DFT results

With DFT (PBE), we obtain for cubic BaO3Ti a cell parameter a of 4.033 angstrom, a theoretical density of 5.902 g/cc, a mean nearest-neighbour distance of 2.184 angstrom and a shortest distance between titanium and a neighbouring atom of 2.017 angstrom. In the lab, it shows a = 4.009 Å (cubic perovskite, above 125 C) and a density of 6.017 g/cm³ (cubic, above 393 K).
With DFT (PBEsol), we obtain for AgCuNiSn (No. 25) a cell parameter a of 4.045 angstrom, a unit-cell parameter b of 4.087 angstrom, a c of 7.159 angstrom, a theoretical density of 9.788 g/cc and a mean nearest-neighbour distance of 2.625 angstrom.
With DFT (PBE), we obtain for Ge3Si4Sn3 (No. 44) (biaxially strained by +1.2% in the (100) plane) a cell parameter a of 4.148 angstrom, a unit-cell parameter b of 4.225 angstrom, a c of 29.94 angstrom, a theoretical density of 4.343 g/cc, a mean nearest-neighbour distance of 2.527 angstrom and a shortest Sn–neighbor distance in the first coordination shell of 2.611 angstrom.
Calculations on GaIn2N4Sc (No. 156) (biaxially strained by +2.4% in the (0001) plane) with DFT (PBE) yield a cell parameter a of 3.560 angstrom, a c of 10.99 angstrom, a theoretical density of 5.512 g/cc, a mean nearest-neighbour distance of 2.091 angstrom, a shortest N–neighbor distance in the first coordination shell of 1.959 angstrom and a distance from nitrogen to the furthest atom in its first coordination sphere of 2.215 angstrom.
Calculations on AgAsClNi (No. 160) (biaxially strained by +1.5% in the (0001) plane) with DFT (PBEsol) yield a cell parameter a of 3.313 angstrom, a c of 22.30 angstrom, a theoretical density of 6.510 g/cc, a mean nearest-neighbour distance of 2.396 angstrom, a shortest Ni–neighbor distance in the first coordination shell of 2.309 angstrom and a distance from nickel to the furthest atom in its first coordination sphere of 2.510 angstrom.
Calculations on N5Nb2TaZr2 (No. 160) (biaxially strained by -1.5% in the (0001) plane) with DFT (PBEsol) yield a cell parameter a of 3.102 angstrom, a c of 39.00 angstrom, a theoretical density of 9.489 g/cc, a mean nearest-neighbour distance of 2.196 angstrom, a shortest Nb–neighbor distance in the first coordination shell of 2.186 angstrom and a distance from niobium to the furthest atom in its first coordination sphere of 2.222 angstrom.
With DFT (PBE), we obtain for NNbTa (No. 156) a cell parameter a of 3.123 angstrom, a c of 4.861 angstrom, a theoretical density of 11.64 g/cc and a mean nearest-neighbour distance of 2.172 angstrom.
With DFT (LDA), we obtain for orthorhombic CaHfO3 (Pnma) (+1% biaxial strain in the (100) plane) a cell parameter a of 5.623 angstrom, a unit-cell parameter b of 7.928 angstrom, a c of 5.528 angstrom, a theoretical density of 7.185 g/cc, a mean nearest-neighbour distance of 2.112 angstrom and a shortest Hf–neighbor distance in the first coordination shell of 2.057 angstrom. Experiment gives CaHfO3 (Pnma) a = 5.733, b = 7.98, c = 5.57 Å (powder, X-ray diffraction, on the paper's own axes).